{"formula": "TiGe2", "sg": "P6222", "xc": "CHGNet 0.3.0 (machine-learned potential)", "volume [Å³/atom]": 16.2, "experiment": "TiGe2 (Fddd): volume = 15.97 Å³/atom (diffraction)"}
{"formula": "RuSn2", "sg": "I4/mcm", "xc": "hybrid DFT (HSE06)", "density of states N(E) averaged over approximately EF ± 0.4 eV [states/eV per atom]": 0.460, "isotropic shear modulus μ (Hill approximation) [GPa]": 74.77, "Hill Young's modulus EH [GPa]": 190.7, "stiffness matrix element C11 [GPa]": 243.4, "stiffness matrix element C12 [GPa]": 102.0, "stiffness matrix element C13 [GPa]": 86.21}
{"formula": "manganese ditelluride", "sg": "Cmce", "case": "+1.6% (001) biaxial strain", "xc": "r²SCAN+rVV10", "calculated band gap Eg [eV]": 0.00}
{"formula": "In2NbVO8", "sg": "P2", "xc": "DFT (PBEsol)", "formation energy from the elements [eV/atom]": -2.20}